When monoclinic scandium yttrium aluminum oxide (ScY₂AlO₆) (C2/m) is calculated with DFT-HSE06, the computed minimum direct band gap is 5.891 eV and the hole effective mass (harmonic mean over directions) is 1.040 m0. When TlAsTe2 (R3m) is calculated with DFT-PBEsol (remark: doubtful: the gap is so narrow that the bands may be crossed or inverted), the computed minimum direct band gap is 0.410 eV. We ran HISS on CdGa4Sb4Se (R3m) and found that its computed minimum direct band gap is 1.138 eV and its hole effective mass (harmonic mean over directions) is 0.135 m0. When LiZrRhSn (F-43m) (-0.75% biaxial strain in the (001) plane) is calculated with TPSSh, the computed minimum direct band gap is 2.287 eV. We ran HSE06+D3(BJ) on orthorhombic tetraarsenic triselenide (Pnma) and found that its computed minimum direct band gap is 1.772 eV. We ran PBEsol+D3 on triclinic AlPTeSe₃ (P1) and found that its computed minimum direct band gap is 1.054 eV. When In4AlAs5 (I-4m2) is calculated with B3PW91, the computed minimum direct band gap is 0.965 eV. We ran MS-PBEl on trigonal InSiO₃ (P3̄1m) and found that its computed minimum direct band gap is 2.347 eV. We ran DD-RSH-CAM on half-Heusler TiRhBi and found that its computed minimum direct band gap is 1.603 eV. When Cu2ZnGeTe4 (I-4) (+0.5% biaxial strain in the (110) plane) is calculated with DFT-HSE06, the computed minimum direct band gap is 0.832 eV, the energy relative to the unstrained structure is 0.433 meV atom⁻¹ and the half-trace of the in-plane stress tensor (compression negative) is 0.504 GPa. When tetragonal ordered Hg₀.₅Zn₀.₅Te (I4̄2d) is calculated with DFT-HSE06, the computed minimum direct band gap is 0.955 eV. We ran r²SCAN+D3(BJ)-ATM on monoclinic AlInGaBAs₄ (Pm) (external pressure of 3 GPa) and found that its computed minimum direct band gap is 0.711 eV. When orthorhombic Al₂PTaO₈ (Cmmm) is calculated with DFT (LDA), the computed minimum direct band gap is 1.286 eV. When rhombohedral rubidium hydrosulfide (R3m) (external pressure of 3 GPa) is calculated with DFT-HSE06, the computed minimum direct band gap is 4.569 eV. When tetragonal Cu₂CdSiSe₄ (I4̄2m) is calculated with DFT-HSE06, the computed minimum direct band gap is 1.531 eV. We ran DFT-PBEsol on monoclinic CaHfSi₂O₇ (C2) and found that its computed minimum direct band gap is 5.091 eV. When tetragonal Al₂TeSe₄ (I4/m) (-3% [110] uniaxial strain, lateral dimensions fixed) is calculated with DD-RSH-CAM, the computed minimum direct band gap is 2.700 eV. We ran DD-RSH-CAM on monoclinic CsRbCdBe₂O₄ (Cm) and found that its computed minimum direct band gap is 5.645 eV. When trigonal mercuric bromide (P3m1) is calculated with vdW-DF3-opt1, the computed minimum direct band gap is 1.442 eV. As measured, HgBr2 (Cmc21) has a band gap of 3.3 eV. When tetragonal Cs₂GeF₂Cl₄ (I4/mmm) is calculated with DFT-PBEsol, the computed minimum direct band gap is 3.027 eV. When orthorhombic CuGaSTe (I2₁2₁2₁) (at the lattice parameters of CuAlSTe) is calculated with DFT-HSE06, the computed minimum direct band gap is 1.356 eV. We ran SCAN on monoclinic MgCu₂SiTe₃Se (Cm) and found that its computed minimum direct band gap is 0.962 eV. When PbSn4Te5 (R-3m) is calculated with HSE12s, the computed minimum direct band gap is 0.359 eV. When tetragonal sodium mercury gallium sulfide (NaHg₂GaS₄) (I4̄2m) (at the lattice parameters of AgHg₂GaS₄) is calculated with MS1, the computed minimum direct band gap is 1.215 eV. We ran DD-r²SCANH on monoclinic indium aluminum gallium nitride (In₄AlGaN₆) (Pm) (+2% [100] uniaxial strain, lateral dimensions fixed) and found that its computed minimum direct band gap is 1.306 eV. We ran PBE0-1/3 on LiO (C2/m) and found that its computed minimum direct band gap is 6.854 eV. Experiment gives LiO (P63/mmc) an optical gap of 3.0 eV (powder, 295 K, UV/Vis diffuse reflectance). We ran DFT-PBEsol on orthorhombic sodium silver chloride (NaAg₂Cl₃) (Immm) and found that its computed minimum direct band gap is 1.938 eV. We ran BLYP on trigonal SrHfP₂O₈ (P3̄) and found that its computed minimum direct band gap is 4.418 eV. When In4S2Te3Se (P1) (+1% biaxial strain in the (010) plane) is calculated with SCAN+rVV10, the computed minimum direct band gap is 1.301 eV. When MgCd2HgS4 (Pm) (-2.4% uniaxial strain along [001]) is calculated with DD-RSH-CAM, the computed minimum direct band gap is 2.666 eV. We ran rVV10 on monoclinic ordered GaTe₀.₇₅Se₀.₂₅ (Pm) (remark: doubtful: the gap is so narrow that the bands may be crossed or inverted) and found that its computed minimum direct band gap is 0.208 eV. We ran B1WC on monoclinic lead mercury zinc selenide (PbHg₂ZnSe₄) (Pm) and found that its computed minimum direct band gap is 1.576 eV.